According to DFT-PBEsol, MnSb2Si(11-20) surface (space group No. 156) (4.0 Å slab) has a vacuum work function of 4.6 eV.
According to rev-vdW-DF2, a two-dimensional crystal of IMoP (space group No. 186) (4-layer slab) (remark: doubtful) has a vacuum work function of 3.6 eV.
According to DFT-PBE, rutile vanadium dioxide(100) surface (9.2 Å slab) has a vacuum work function of 5.8 eV. Experimentally, VO2 (P21/c) has a work function of 4.81 eV.
At the DFT (LDA) level, the (110) surface of rock-salt InSe (space group Fm-3m) (10.5 Å film) shows a vacuum work function of 4.6 eV. Experimentally, InSe (R3m) has a work function of 4.5 eV ((001) face, XPS secondary-electron cutoff).
At the DFT-PBEsol level, the (100) face of Ni-Ag-In compound NiAgIn4 (space group No. 97) (13.3 Å slab) shows a vacuum work function of 4.0 eV.
According to DFT-PBE, OsSbSe(010) surface (space group No. 14) (9.5 Å slab) has a vacuum work function of 4.5 eV.
According to DFT (LDA), C11b Al2Fe(110) surface (6.3 Å slab) (remark: doubtful) has a vacuum work function of 4.6 eV.
At the DFT (LDA) level, a (111)-oriented slab of Li-Zn compound LiZn (thickness ≈ 11 Å, Cd substituted for the outermost Li) shows a vacuum work function of 4.3 eV.
At the DFT-PBEsol level, the (11-20) surface of MnFe3 (space group R-3m) (4.8 Å film) (remark: doubtful) shows a vacuum work function of 4.6 eV.
At the DFT-PBE level, a (11-20)-oriented slab of molybdenum mononitride (MoN) (thickness ≈ 7 Å, Ti substituted for the outermost Mo) shows a vacuum work function of 3.7 eV.
At the DFT-PBEsol level, a (010) film of LaPt2GeSi (about 11 Å thick ({100} on the underlying tetragonal axes), with Sc for the outermost La) shows a vacuum work function of 4.5 eV.
According to DFT-PBEsol, the (001) face of hafnium tantalum silicide (HfTa2Si6) (space group No. 21) (13.3 Å slab) has a vacuum work function of 4.3 eV.
According to DFT-PBEsol, the (110) face of palladium nickel silicide (PdNiSi2) (space group No. 99) (4.6 Å slab) has a vacuum work function of 4.9 eV.
At the DFT-PBE level, a two-dimensional crystal of cadmium iron chloride (CdFeCl4) (space group No. 12) (1 layer thick) shows a vacuum work function of 5.3 eV.
According to DFT-PBE, the (10-10) surface of hcp Hf (space group P63/mmc) (8.2 Å film) has a vacuum work function of 3.9 eV. In experiments on Hf (P63/mmc), the work function is 3.53 eV (thermal work function, thermionic).
According to PW91, rutile manganese dioxide(001) surface (7.1 Å slab) (remark: not the ground state) has a vacuum work function of 5.6 eV. When MnO2 (β, P42/mnm) is measured, the work function is 5.38 eV (pyrolytic, high vacuum after heat treatment).
According to DFT (LDA), a two-dimensional crystal of NbS4Se2Sn2 (space group No. 8) (2-layer slab) (remark: doubtful) has a vacuum work function of 5.8 eV.
At the DFT-PBEsol level, the (001) face of lanthanum manganese silicide (LaMnSi2) (space group No. 63) (8.0 Å slab) shows a vacuum work function of 3.7 eV.
According to DFT-PBE, the (010) surface of FeNiB2 (space group Pmc21) (3.9 Å film) (remark: doubtful) has a vacuum work function of 5.2 eV.
At the DFT-PBE level, the (10-10) face of molybdenum germanide (MoGe) (space group No. 191) (6.2 Å slab) shows a vacuum work function of 4.3 eV.
At the DFT (LDA) level, the (111) face of Y-Pb compound YPb3 (space group No. 221) (17.0 Å slab) shows a vacuum work function of 4.0 eV.
According to DFT-PBEsol, the (010) surface of alpha-TiO (space group C2/m) (6.2 Å film) has a vacuum work function of 2.9 eV. Experiment gives TiO (phase not stated) a work function of 4.7 eV (photoemission spectroscopy).
According to RPBE, a (110) film of W (about 11 Å thick, with Ti for the outermost W) has a vacuum work function of 4.3 eV.
At the DFT-r2SCAN level, the (001) surface of W2Mo5 (space group C2/m) (15.5 Å film) shows a vacuum work function of 3.9 eV.
At the DFT-PBE level, CN4Nb5(001) surface (space group No. 87) (6.6 Å slab) shows a vacuum work function of 3.2 eV.
According to DFT-r2SCAN, a (100)-oriented slab of manganese aluminum germanide (MnAlGe) (with a thickness of about 10 Å) has a vacuum work function of 4.6 eV.
At the DFT-PBEsol level, silicon-II(001) surface (6.6 Å slab) shows a vacuum work function of 4.3 eV. In experiments on Si (Fd-3m), the work function is 4.85 eV (single crystal, (001) face, 2x1 reconstructed clean surface).
According to DFT-r2SCAN, the (10-10) face of niobium rhenium silicide (NbReSi) (space group No. 189) (11.8 Å slab) has a vacuum work function of 4.5 eV.
At the PBE+D3(BJ) level, a two-dimensional crystal of Cu2S2Se2Te (space group No. 42) (2-layer slab) (remark: doubtful) shows a vacuum work function of 5.3 eV.
According to DFT-PBE, the (110) face of Zr-Os-Cu compound Zr2OsCu (space group No. 123) (9.2 Å slab) has a vacuum work function of 4.0 eV.
At the DFT-r2SCAN level, the (10-10) face of barium strontium platinum antimonide (Ba2SrPt3Sb3) (space group No. 155) (4.5 Å slab) shows a vacuum work function of 3.1 eV.
At the DFT-PBEsol level, the Se_Te defect in a sheet of hafnium silicon telluride (HfSiTe) (biaxially strained in plane by +0.5%, doped at 1 in 8) (remark: doubtful) shows a vacuum work function of 4.6 eV.